DFT results

With DFT (PBEsol), we obtain for Ti4Mo3Al9 (space group P4/mmm) an average DOS within approximately ±0.4 eV of the Fermi level of 0.648 states/eV per atom.
Calculations on a (110) slab of IrIn2 (~9 Å thick, outermost In replaced by Mg) with HSE06 hybrid DFT yield a workfunction of 3.8 eV.
With r2SCAN+D3(BJ), we obtain for neutral antisite Sc on the Y sublattice in YSc4 (space group C2/m) (30-atom simulation cell, Y-rich chemical potentials) a ΔEf of -0.2 eV.
Calculations on Rb5AuO2Te (space group P4/mmm) with RS-DDH yield a calculated VBM–CBM gap of 3.3 eV.
With r2SCAN meta-GGA, we obtain for S incorporated on the Br sublattice in InSnVBr6 (space group P312) (substitution level 1/18) a net spin magnetisation per cell of 5 μ_B and a maximum spin magnetic moment on a single atom of 1.979 μ_B.
With r2SCAN meta-GGA, we obtain for a sheet of TaSe2 a length of lattice vector a of 3.468 Å and a distance between the outermost atomic planes of 3.316 Å.
With PET-MAD-S 1.6 (machine-learned potential), we obtain for Sn5GeN8 (space group R-3m) an aggregate compressional wave velocity VP of 6.729 km s⁻¹, a transverse sound velocity vt of the polycrystalline aggregate of 3.823 km s⁻¹ and a Debye temperature ΘD from the average sound velocity of 543.2 K.
With HSE06 hybrid DFT, we obtain for the (010) facet of palladium diselenide (PdSe2) (space group Pa-3) (thickness t = 9.0 Å) a workfunction of 4.9 eV. In experiments on PdSe2 (puckered pentagonal layered, Pbca), the work function is 4.88 eV (film, 20 layers, Kelvin probe force microscopy).
Calculations on Sc4Pd2NiZn (space group R-3m) with optPBE-vdW yield an average DOS within approximately ±0.2 eV of the Fermi level of 0.785 states/eV per atom.
With r2SCAN meta-GGA, we obtain for a (010)-oriented W7Ag surface (space group Cmmm) (thickness t = 11.1 Å) an average nearest-neighbor distance ⟨dNN⟩ of 2.678 Å, a vertical distance between the film's topmost and bottommost nuclei of 9.215 Å and a shortest interatomic distance of 2.580 Å.
With r2SCAN meta-GGA, we obtain for neutral antisite In on the Te sublattice in Y10In3Te3 (space group P-62m) (32-atom supercell) an average DOS within approximately ±0.4 eV of the Fermi level of 0.719 states/eV per atom.
Calculations on La incorporated on the Ba sublattice in BaRh3Ge2 (space group P6/mmm) (substitution level 1/6) with TPSS (remark: doubtful: it includes the strain energy of another functional's geometry) yield a substitutional energy of -1.1 eV.